Q: What does GGA-PBEsol give for SnSi9C2 [Cm] (-3% uniaxial strain along [010])?
A: The calculated band gap is 0.00 eV.

Task: estimate the GGA-PBEsol result for zirconium(III) nitride [P6$_3$/mmc, #194].
Answer: density of states at the Fermi level 0.355 states/eV per atom

Q: What does GGA-PBE give for Zn2SSe [P-4m2] (+2% biaxial strain in the (001) plane)?
A: The energy relative to the unstrained cell is 3.980 meV/atom and the mean in-plane stress, positive in tension is 1.528 GPa.

Task: estimate the SevenNet-l3i5 (machine-learned potential) result for body-centered cubic aluminium.
Answer: energy relative to the fcc structure 64.09 meV/atom

Q: What does PET-OMat-S (machine-learned potential) give for CdCo$_2$O$_3$ (cadmium cobalt oxide) [C2/m, #12] (+1% isotropic strain within the (001) plane) (remark: doubtful)?
A: The energy relative to the unstrained cell is 1.552 meV/atom and the mean in-plane stress, positive in tension is 2.296 GPa.

Q: What does r²SCAN give for a sheet of GeSSe (remark: doubtful)?
A: The ionization energy is 6.35 eV.

When Ni3Fe (Pm-3m) is measured, the saturation moment per atom is 1.183 μB (magnetic induction).
Task: estimate the LAK result for intermetallic Ni$_3$Fe [R-3m, #166].
Answer: net magnetic moment 1.26 μB/atom

Task: estimate the GGA-PBEsol result for C$_2$Ge$_3$Si$_5$ [I-4m2, #119] (ε$_{biax}$ = +3% in the (001) plane, all other strains zero).
Answer: density of states within about 0.2 eV of the Fermi level 0.112 states/eV per atom

Q: What does DFT-LDA give for RuPtS$_4$ (ruthenium platinum sulfide) [Cmmm, #65] (P = 9 GPa)?
A: The density of states within about 0.2 eV of the Fermi level is 0.834 states/eV per atom.

Q: What does PBE+D3(BJ) give for InGaAl2N4 [Aem2]?
A: The calculated band gap is 1.62 eV.

Q: What does GW (G₀W₀@PBE) give for C$_2$GePb [P-4m2, #115]?
A: The calculated smallest direct gap is 0.942 eV.

Q: What does GGA-PBEsol give for HfRu$_3$Nb$_2$N$_6$ (hafnium ruthenium niobium nitride) [P3m1, #156]?
A: The density of states within about 0.4 eV of the Fermi level is 0.454 states/eV per atom.

Task: estimate the GGA-PBE result for Ge$_4$PbS$_5$ [I4/mmm, #139].
Answer: formation energy -0.28 eV/atom

Q: What does MACE-MPA-0+D3(BJ) (machine-learned potential) give for CuAu-ordered InGaSb2 [P-4m2]?
A: The volume is 31.6 Å³/atom.

Experiment gives unstrained Zn0.5Mg0.5Ga2O4 (alloy, spinel, Fd-3m) an optical gap of 4.75 eV (single crystal, 298 K, direct, from α² extrapolation, optical absorption).
Task: estimate the PBE0@PBE result for MgZnGa$_4$O$_8$ (magnesium zinc gallium oxide) [F-43m, #216] (using the MgZnIn$_4$O$_8$ cell parameters).
Answer: calculated band gap 3.70 eV

Task: estimate the MACE-MPA-0 (machine-learned potential) result for Be3InPAs2 [P-6m2].
Answer: volume 17.1 Å³/atom